Mo3ReS8 (molybdenum rhenium sulfide) (No. 187), (0001) in-plane biaxial strain of -3%
functional: PBE+D3(BJ)
total magnetic moment per atom: 0.0 Bohr magnetons per atom

ordered In0.75Ga0.25Se (No. 6)
functional: HSE06@PBE
theoretical min. direct gap: 1.060 eV

InYO3 (indium yttrium oxide) (No. 156)
functional: DFT (PBEsol)
effective mass of electrons: 0.30 m_0

AsO5Ta (No. 62), +3.6% [100]/[001] shear strain
functional: HSE06@PBE
theoretical band gap: 4.9 eV

Sc2GaAlN4 (scandium gallium aluminum nitride) (No. 8)
functional: PET-OMat-S (machine-learned potential)
bulk modulus: 198 GPa

Na5H7Se4O18 (P-1), -1.2% biaxial strain in the (010) plane
functional: PET-OMat-S+D3(BJ) (machine-learned potential)
atomic volume: 12 Å3/atom
measured: unstrained Na5H7Se4O18 (P-1): volume = 11.94 Å³/atom (diffraction)

K2BaSi4 (potassium barium silicide) (No. 46), +0.8% [010] uniaxial strain
functional: CHGNet 0.3.0 (machine-learned potential)
elastic strain energy: 0.060 meV atom⁻¹
stress along the uniaxial loading direction (positive for tension): 0.077 GPa

MgFeO3 (R-3)
functional: LDA+U
density of states within about 0.2 eV of the Fermi energy: 0.314 states/eV per atom
spin polarization near EF: 100 %
maximum spin magnetic moment on a single atom: 3.594 μ_B

W4Se7Te (P3m1), +2% biaxial strain in the (0001) plane, other dimensions held
functional: PBE+D3(BJ)
elastic strain energy: 10.95 meV atom⁻¹
average in-plane normal stress (+ tensile, − compressive): 4.204 GPa

ordered WS1.75Se0.25 (No. 8)
functional: r2SCAN+rVV10
theoretical band gap: 1.0 eV

Y4MgZnTe8 (yttrium magnesium zinc telluride) (No. 216), at 0.5 GPa
functional: DFT (PBE)
a-axis lattice constant: 12.43 Å
theoretical density: 5.066 g/cm3
average nearest-neighbour interatomic distance: 2.838 Å
mean radius of the first coordination shell around the tellurium site: 2.936 Å

cubic barium stannate, (111) in-plane biaxial strain of -2%
functional: PET-OMAD-S (machine-learned potential)
elastic strain energy: 11.03 meV atom⁻¹
average in-plane normal stress (+ tensile, − compressive): -6.445 GPa